| Formula | Symmetry | Case | experimental value | Method | Remark | Result |
|---|---|---|---|---|---|---|
| trigonal Hf2ZrS6 | P-3m1 | [11-20]–[1-100] shear strain: +4.5% | - | PBE+D3(BJ) | - | orientationally averaged effective hole mass (harmonic average) 0.624 m₀; strain energy E_s 7.992 meV atom⁻¹; σ_shear 2.624 GPa |
| WMoN2 | P-6m2 | +1% biaxial strain in the (0001) plane | - | BLYP | - | volume per atom 10.9 A^3/atom |
| WC-type niobium nitride | - | - | - | MACE-MPA-0 (machine-learned potential) | without LO-TO splitting | ω_max(Γ) 547 cm-1 |
| LiInBr4 | Cmmm | - | - | PBE+D3(BJ) | - | theoretical band gap 1.51 eV |
| orthorhombic Fe3CoNi3 | Imm2 | - | - | LDA | - | electronic density of states near the Fermi level (within about 0.2 eV) 1.172 states/eV per atom; DOS spin polarization near E_F -42.91 %; largest local magnetic moment (spin contribution) 2.461 Bohr magnetons |
| trigonal WZrS4 | P-3m1 | - | - | PBE+D3(BJ) | - | lowest Γ-point phonon frequency excluding acoustic modes (imaginary reported as negative) 15.79 cm-1 |
| orthorhombic CoNiAl2 | Cmmm | - | - | PBEsol | - | electronic density of states near the Fermi level (within about 0.2 eV) 0.632 states/eV per atom; shear modulus (VRH average) 77.12 GPa; polycrystalline Young's modulus (Hill) 202.8 GPa; VRH Poisson's ratio 0.315; aggregate compressional wave velocity V_P 6.792 km/s; shear sound speed (polycrystalline) 3.530 km/s |
| defect chalcopyrite mercury indium selenide | - | +1.5% biaxial strain parallel to (001), zero out-of-plane strain | - | PBE | - | average nearest-neighbor distance 2.662 Å; minimum first-shell distance around In 2.650 Å; longest In bond length in the first coordination shell 2.651 Å |
| triclinic ordered Hf0.75Zr0.25O2 | P-1 | ordering with P-1 symmetry, 41% of pairs unlike | - | r2SCAN | doubtful: it includes the strain energy of another functional's geometry | relative energy vs. the P1 ordering with 50% heteroatomic pairs 0.288 meV atom⁻¹ |
| PdCoB2 | P21/m | - | - | PBE | - | enthalpy of formation -0.13 eV atom⁻¹ |
| FeAl | Pm-3m | -0.8% biaxial strain in the (001) plane | - | PET-OMat-S (machine-learned potential) | - | lowest Γ-point phonon frequency excluding acoustic modes (imaginary reported as negative) 344.1 cm-1 |
| soda niter (sodium nitrate) | - | - | - | r2SCAN | - | theoretical band gap 3.56 eV |
| rhombohedral ordered GaTe0.5Se0.5 | R3m | - | - | PET-OMat-S+D3(BJ) (machine-learned potential) | - | shear modulus (VRH average) 16.76 GPa; polycrystalline Young's modulus (Hill) 42.16 GPa; elastic stiffness c11 78.12 GPa; elastic stiffness c12 21.72 GPa; elastic stiffness c13 11.50 GPa; elastic stiffness c33 36.44 GPa |
| tetragonal LaAgBiSb | P4/nmm | - | - | PBE | - | unit-cell parameter a 4.530 Å; c 10.88 Å; mass per unit volume 8.588 g/cm³; average nearest-neighbor distance 3.091 Å |
| SrRuO3 | I4/mcm | +2% uniaxial strain along [110] | - | PBE | - | average transverse strain -0.487 % |
| Hf2TiSnS8 | - | two-dimensional structure | - | PBEsol | doubtful: the differences between the cells may be largely numerical noise or rounding | orientationally averaged effective hole mass (harmonic average) 0.333 m₀ |
| GaAl2Cl9 | P-3m1 | - | - | PET-MAD-S 1.6 (machine-learned potential) | - | lowest Γ-point phonon frequency excluding acoustic modes (imaginary reported as negative) -88.45 cm-1 |
| YScInN3 | Imm2 | - | - | PET-OMat-S (machine-learned potential) | - | bulk modulus B 161 GPa |
| PtCu3 | Pm-3m | - | formation enthalpy = -43.2 kJ/mol | WC | - | enthalpy of formation -0.13 eV atom⁻¹ |
| tetragonal PZT 50/50 | P4mm | - | - | r2SCAN | - | theoretical lowest direct bandgap 3.357 eV |
| tetragonal Sr3HfRuO7 | I4mm | +1.6% biaxial strain parallel to (001), zero out-of-plane strain | - | PBE | - | theoretical band gap 0.00 eV |
| RbAlPBr | Cc | - | - | PBEsol | doubtful | orientationally averaged effective hole mass (harmonic average) 2.078 m₀ |
| Mg2Sn3O5 | I-4m2 | - | - | PBEsol | - | volume per atom 16.3 A^3/atom |
| orthorhombic LiVAsO5 | Pnma | ε_[100] = +0.75%, uniaxial | unstrained LiVAsO5 (Pnma): volume = 11.39 Å³/atom (diffraction) | PBE | - | volume per atom 11.9 A^3/atom |